Crystal; Space group; System; measured; Functional; Remark; Result
tetragonal magnesium fluoride; -; -; band gap 12.2 eV; r2SCAN meta-GGA; -; calculated band gap 8.1 eV
Hf2W; Cmmm; [010] axis strained uniaxially by +1.2%; -; PET-MAD-S 1.6 (machine-learned potential); -; volume 20 Å³/atom
NbWS4; -; sheet, +1% uniaxial strain in its plane, at right angles to a shortest lattice vector; -; DFT (PBEsol); -; "lattice constant a 3.223 Å; lattice constant b 5.667 Å; mean distance to the nearest neighbour 2.414 Å; height between the outermost atoms 3.121 Å; shortest distance from Nb to its first shell of neighbours 2.438 Å; longest distance from Nb to its first shell of neighbours 2.470 Å"
LuMn2AlAs; I4mm; -; -; SevenNet-0 (machine-learned potential); -; formation energy -0.5 eV/atom
Ca3PbSe; Pm-3m; pressure: 1 GPa; -; PET-OMAD-S (machine-learned potential); -; bulk modulus 38 GPa
wurtzite copper(I) iodide; -; -; volume 28.51 Å³/atom (diffraction); GFN1-xTB (tight binding); -; volume 30 Å³/atom
HfZr2Nb2C2N3; Imm2; [100] axis strained uniaxially by +1.6%; -; DFT (PBEsol); -; "longest distance from C to its first shell of neighbours 2.322 Å; mean transverse strain -0.378 %"
Zn3InGaO6; R3m; [0001] axis strained uniaxially by +3%; -; DFT (PBE); -; mean transverse strain -0.844 %
double perovskite Cs2AgSbBr6; Fm-3m; -; -; r2SCAN meta-GGA; -; volume 35 Å³/atom
Zn5HgS6; P3m1; -; -; WC; -; calculated band gap 0.8 eV
SrMn2F8; I422; -; -; PBE+U; -; "lattice constant a 5.485 Å; lattice constant c 11.46 Å"
Sr2MnTeO6; C2/m; -; -; DFT (PBE); -; largest spin moment on one atom 4.333 μB
Ba2RuTaO6; P4/mmm; -; -; revPBE; -; net magnetic moment 0.1 μB/atom
PdCrO2; C2/m; -; -; DFT (PBEsol); -; volume 11 Å³/atom
Cu2InAlO4; P-3m1; (0001) biaxial strain, ε = -0.8%; -; RPBE; doubtful; hole mass (harmonic mean over directions) 3.412 m_e
KLaHf2O6; P4/mmm; -; -; revPBE; -; volume 14 Å³/atom